Calculated properties

## HoNiSb (space group F-43m)
PBEsol results
lowest optical-branch frequency at the BZ center (negative for an imaginary mode): 152.1 cm-1

## CaHgGeSb2 (space group P-6m2), -0.8% biaxial strain in the (0001) plane
r²SCAN results
lattice parameter along the a axis: 4.511 Å
c-axis length: 17.36 Å
D_calc: 6.042 g/cm3
average distance from each atom to its closest neighbor: 2.820 Å
shortest bond length from Hg to its first coordination sphere: 2.786 Å
longest Hg–neighbour distance in the first coordination sphere: 2.837 Å

## Cs2O, 2D sheet
PBEsol results
average in-plane Young's modulus of the sheet: 13.89 N/m

## WGeSi (space group Cm), +3% uniaxial strain along [010]
PBEsol results
mean atomic volume: 14.5 Å³/atom

## Fe4Co (space group Fmmm, #69)
PET-OMat-S (machine-learned potential) results
mean atomic volume: 11.5 Å³/atom

## TiReTe4 (space group P-6m2, #187), at 4 GPa
LDA results
mean atomic volume: 23.0 Å³/atom

## BaSrCoNiO5 (space group Pmmm), at 8 GPa
LDA results
total magnetic moment per atom: 0.38 μB per atom

## LiLaVAs2 (space group Pmmm, #47), +3.6% biaxial strain in the (100) plane
rSCAN results
density of states N(E) averaged over approximately EF ± 0.2 eV: 0.574 states/eV per atom
spin polarization P close to the Fermi level: 21.85 %
largest atomic spin magnetic moment: 2.215 μB

## Zr3Fe4Sb2 (space group P-62m, #189), +3% uniaxial strain along [11-20]
PBEsol results
computed VBM–CBM gap: 0.00 eV

## layered hexagonal AlN
GW (G0W0 from PBE) results
computed VBM–CBM gap: 4.75 eV
experiment: AlN (wurtzite, P63mc): band gap 6.2 eV (298 K)

## ordered Sc0.5Ga0.5N (space group R-3m, #166)
GW (G0W0 from PBE) results
computed min. direct gap: 3.724 eV

## CoAg3Cu2 (space group P4mm)
PBE results
enthalpy of formation: 0.16 eV/atom

## Rb2Zn3GeAs4 (space group C222), -2% biaxial strain in the (001) plane
PET-MAD-S 1.6 (machine-learned potential) results
mean atomic volume: 24.2 Å³/atom

## SnMoSe4 (space group P3m1, #156), on the lattice of SnMoS4
LDA results
computed VBM–CBM gap: 0.00 eV

## Sb2SSeTe (space group R3m, #160)
PET-MAD-S 1.6+D3(BJ) (machine-learned potential) results
remark: without LO-TO splitting
highest optical phonon frequency at Γ: 210 cm-1

## PbGeSSe (space group Amm2, #38)
LDA results
enthalpy of formation: -0.32 eV/atom

## antifluorite Li2S (space group Fm-3m)
GW (G0W0 from PBE) results
computed VBM–CBM gap: 5.06 eV

## ordered Mg0.5Zn0.5Se (space group Cm, #8), +0.8% biaxial strain in the (100) plane
r²SCAN results
mean atomic volume: 24.7 Å³/atom

## MgCo3Ni3Sn6 (space group Cmm2, #35)
PBE results
remark: doubtful: it includes the strain energy of another functional's geometry
enthalpy of formation: 0.05 eV/atom

## Ca2ZrTiO6 (space group I4/m, #87)
SevenNet-l3i5 (machine-learned potential) results
enthalpy of formation: -3.15 eV/atom

## GeSi2O6 (space group C2, #5)
PBE results
remark: doubtful
harmonic mean of the directional hole effective masses: 3.336 m0

## L10 PtNi, at 8 GPa
AM05 results
density of states N(E) averaged over approximately EF ± 0.2 eV: 1.845 states/eV per atom

## WS3 (space group P6/mmm, #191), at 3 GPa
PBEsol results
lattice parameter along the a axis: 8.909 Å
c-axis length: 4.589 Å
D_calc: 4.423 g/cm3
average distance from each atom to its closest neighbor: 2.301 Å
shortest bond length from S to its first coordination sphere: 2.294 Å
longest S–neighbour distance in the first coordination sphere: 2.307 Å

## Te (space group P3_121, #152)
HSE06@PBE results
computed min. direct gap: 0.728 eV
experiment: band gap 0.33 eV

## AgCuCoSn (space group F-43m)
WC results
total magnetic moment per atom: 0.13 μB per atom

## HfSiC2 (space group Pm, #6)
r²SCAN results
remark: doubtful: it includes the strain energy of another functional's geometry
enthalpy of formation: -0.41 eV/atom

## Hf2ZrSe5Te (space group Cm)
optB88-vdW results
enthalpy of formation: -1.36 eV/atom

## Ta5MoC6 (space group C2/m)
optB88-vdW results
computed VBM–CBM gap: 0.00 eV

## PdFe (space group R-3m, #166)
WC results
density of states N(E) averaged over approximately EF ± 0.2 eV: 0.847 states/eV per atom
⟨vF⟩: 3.911 10⁵ m/s
spin polarization P close to the Fermi level: -68.22 %
largest atomic spin magnetic moment: 2.929 μB
experiment: PdFe (P4/mmm): ordered moment 2.9 μB (for Fe, neutron diffraction)

## PdNi3Ge4 (space group Pm, #6), -2% uniaxial strain along [100]
SevenNet-0 (machine-learned potential) results
mean atomic volume: 14.4 Å³/atom

## GaTaAs2Br2 (space group Pm)
r²SCAN+rVV10 results
harmonic mean of the directional hole effective masses: 0.597 m0

## ZnPbSi (space group P6_3/mmc, #194)
PBEsol results
lowest optical-branch frequency at the BZ center (negative for an imaginary mode): -36.85 cm-1